DFT results

Experimentally, GeO2 (P42/mnm) has a volume of 9.23 Å³/atom (diffraction). alpha-cristobalite GeO2 [P41212] was studied in GGA-PBE, where its volume per atom equals 15.8 A^3/atom.

Within SevenNet-0 (machine-learned potential), Ga5Al3N3SbAs4 [P3m1] is found to have a volume per atom of 19.4 A^3/atom.

YAl3P4 [Cm] was studied in GGA-PBEsol, where its volume per atom equals 22.7 A^3/atom.

HfZrGe2O8 [I-4m2] was studied in RPBE, where its volume per atom equals 12.4 A^3/atom.

Mg2SiGeP4 [I-4] was studied in GGA-PBEsol, where its volume per atom equals 21.3 A^3/atom.

Within GGA-PBE, Mg2SiGeO6 [Cm] is found to have a volume per atom of 10.9 A^3/atom.

K2Na2PCl [Pmn21] was studied in GGA-PBEsol, where its volume per atom equals 28.2 A^3/atom.

Within GGA-PBE, Ba4Sn3PbS8 [P1] is found to have a volume per atom of 30.8 A^3/atom.

In the lab, CdTe (F-43m) shows a volume of 34.01 Å³/atom (diffraction). Within MACE-MPA-0 (machine-learned potential), rock-salt CdTe [Fm-3m] is found to have a volume per atom of 29.0 A^3/atom.

Ba2ScCAs [P-6m2] was studied in GGA-PBE, where its volume per atom equals 30.4 A^3/atom.

Within optB88-vdW, GeSc2Se2Te2 [Imm2] is found to have a volume per atom of 27.0 A^3/atom.

Within GGA-PBEsol, Mn2RuGe [Ama2] (remark: doubtful) is found to have a volume per atom of 12.4 A^3/atom.